Simulation summary

At the r²SCAN level, Co₅Ir₇ (space group Cmmm) shows a cell volume per atom of 12.9 Å^3/atom.
At the r²SCAN level, a lithium dopant on a gallium site (4-fold site) in Sr₂Pt₄Ga₃Bi (space group C222) (1-in-9 replacement) shows an electronic density of states near the Fermi level (within about 0.4 eV) of 0.424 states/eV per atom.
At the PBEsol level, Ru₂CoAl₃ (space group P4/nmm) shows a single-crystal elastic constant C33 of 341.2 GPa, a single-crystal elastic constant C44 of 132.4 GPa, a Voigt-Reuss-Hill Poisson ratio ν_VRH of 0.267, a vL (polycrystal) of 6.953 km s⁻¹, a S-wave velocity of the polycrystalline material of 3.918 km s⁻¹ and a Debye temperature from elastic constants of 557.7 K.
According to r²SCAN, BaLaZn₂Si₂ (space group P3̄m1) has an electronic density of states near the Fermi level (within about 0.4 eV) of 0.472 states/eV per atom.
According to r2SCAN+SOC, an iridium dopant on a gallium site in V₂GaC (space group P6₃/mmc) (1-in-8 replacement) has a substitution energy E_sub of 0.37 eV.
According to PBEsol, BeRuSi (space group Fmm2) (remark: doubtful: it relaxed to a cell whose proportions differ from the given one's by over 8%) has a cell volume per atom of 11.0 Å^3/atom.
According to PBEsol, a (110)-oriented Heusler MgPd₂Sb surface (thickness t = 9.1 Å) has a surface energy per unit area of 0.83 J m⁻².
At the PBEsol level, a neutral yttrium vacancy in Na₂YScSe₄ (space group P2/m) (supercell size: 32 atoms) (remark: doubtful: the moment doesn't fit the electron count, so bands are partly filled on this k-mesh) shows a net spin magnetization integrated over the cell of 1.921 Bohr magnetons and a largest atomic spin magnetic moment of 0.125 Bohr magnetons.
At the rev-vdW-DF2 level, a neutral rhodium vacancy in MgRh₂Si (space group Cmcm) (24-atom simulation cell, with respect to the elemental phases) (remark: doubtful: it includes the strain energy of another functional's geometry) shows a defect formation enthalpy ΔHf of 1.85 eV.
At the r²SCAN level, a nitrogen dopant on an arsenic site in Al₅P₃AsSb (space group R3m) (1-in-4 replacement) shows a lattice parameter a of 3.944 angstrom, a unit cell dimension c of 48.51 angstrom, an average distance from the dopant site to its 4 nearest neighbors of 2.026 angstrom and a lattice volume change on a per-atom basis of -3.782 %.
According to HISS, a (010)-oriented SnZrS₃ surface (space group Pnma) (thickness t = 3.7 Å) has a theoretical lowest direct bandgap of 3.180 eV. As measured, bulk SnZrS3 (Pnma) has a band gap of 1.21 eV (powder, optical measurement).
At the PBEsol level, a (10-10) film of Hf2Co3Ge (about 9 Å thick (on the ordered crystal's own axes), with Cu for the outermost Co) shows a work function of 4.18 eV.
At the HSE06 level, Pb₈S₄Se₃Te (space group P1̄) shows a theoretical max. energy gap near EF of 0.863 eV and a theoretical gap between the highest occupied and lowest unoccupied levels of 0.863 eV.
According to r²SCAN, Nb₃W₆Ta₂Mo (space group Immm) has an average distance from Ta to its 8 nearest neighbors of 2.787 angstrom.
According to r²SCAN, a (101) film of BaCo2Si2 (about 11 Å thick (on the ordered crystal's own axes)) has a work function of 4.11 eV.
At the HSE06 level, Ba₅Bi₃O (space group Fmmm) shows an electronic density of states near the Fermi level (within about 0.4 eV) of 0.218 states/eV per atom.